{"formula": "MnBi (manganese bismuthide)", "sg": "P6₃/mmc, #194", "case": "+2.4% biaxial strain in the (0001) plane", "xc": "PBEsol", "ε_⊥ (normal to the (0001) plane) [%]": -1.854}
{"formula": "orthorhombic indium(II) sulfide", "sg": "Pnnm, #58", "xc": "GW (G0W0@PBEsol)", "theoretical electronic band gap [eV]": 1.5, "experiment": "band gap = 1.9 eV (single crystal, 300 K, optical measurements)"}
{"formula": "VTaNb₂N₄", "sg": "P3m1, #156", "case": "P3m1 order with 9% unlike pairs", "xc": "LAK", "density of states within about 0.4 eV of the Fermi energy [states/eV per atom]": 0.110}
{"formula": "ZrSi₂ (zirconium disilicide)", "sg": "Fm3̄m, #225", "xc": "PET-OMat-S (machine-learned potential)", "ΔH_f [eV/atom]": 0.2, "experiment": "ZrSi2 (orthorhombic, Cmcm): formation enthalpy = -159.5 kJ/mol"}
{"formula": "xenotime yttrium(III) phosphate", "xc": "PBEsol", "remark": "without LO-TO splitting", "ω_max(Γ) [cm⁻¹]": 1037, "experiment": "highest zone-centre phonon = 1058 cm⁻¹ (Raman)"}
{"formula": "coesite (silicon(IV) oxide)", "case": "-1.5% biaxial strain in the (001) plane", "xc": "AM05", "theoretical direct band gap [eV]": 6.117, "experiment": "unstrained SiO2 (P42/mnm): optical gap = 8.75 eV (single crystal, 290 K, optical absorption threshold)"}
{"formula": "WTaO₄", "sg": "P6̄m2, #187", "xc": "vdW-DF-C09", "ΔH_f [eV/atom]": -2.4}
{"formula": "Na₂ZnBr₄", "sg": "Pnma, #62", "case": "-1.5% biaxial strain in the (001) plane", "xc": "HSE06@PBE", "theoretical direct band gap [eV]": 4.996}
{"formula": "SnGeS₂", "sg": "Cm, #8", "xc": "PBEsol", "ΔH_f [eV/atom]": -0.4}
{"formula": "NaLiNi₄O₆", "sg": "P3̄m1, #164", "xc": "revPBE", "remark": "doubtful: it includes the strain energy of another functional's geometry", "ΔH_f [eV/atom]": -0.9}
{"formula": "L12 FePt3", "sg": "Pm-3m", "xc": "PBE", "remark": "not the ground state", "frequency of the lowest Γ-point optical mode (negative values denote imaginary frequencies) [cm⁻¹]": 103.8}
{"formula": "Sr2TiReO6", "sg": "Fm-3m", "xc": "MACE-MPA-0 (machine-learned potential)", "polycrystalline P-wave velocity [km s⁻¹]": 6.393, "transverse elastic wave velocity in the polycrystal [km s⁻¹]": 3.381, "Debye temperature from elastic wave velocities [K]": 483.4}
{"formula": "Pt₂Ni₂GeSi₃", "sg": "Pm, #6", "xc": "SevenNet-0 (machine-learned potential)", "ΔH_f [eV/atom]": -0.6}
{"formula": "WTa₅Cr₂N₈", "sg": "C2/m, #12", "case": "spins ferromagnetic", "xc": "PBE", "net spin moment [μ_B/atom]": 0.1}
{"formula": "Li₈ZrO₆", "sg": "R3̄, #148", "xc": "HSE06", "theoretical electronic band gap [eV]": 6.7}
{"formula": "YNi₂B₂C (yttrium nickel borocarbide)", "sg": "I4/mmm, #139", "case": "at 9 GPa", "xc": "PBE", "V/N [Å3/atom]": 10}